Computed values

C1 Cu1 N1 S1 (P63mc, #186) / r²SCAN (remark: without LO-TO splitting) / highest Γ-point phonon frequency: 2205 cm⁻¹ [lab value: C1 Cu1 N1 S1 (3-layer polytype, R3m): highest zone-centre phonon = 2173 cm⁻¹ (powder, Raman)]
B2 Ba1 O7 Sc2 (R32, #155) / r²SCAN (remark: without LO-TO splitting) / highest Γ-point phonon frequency: 1240 cm⁻¹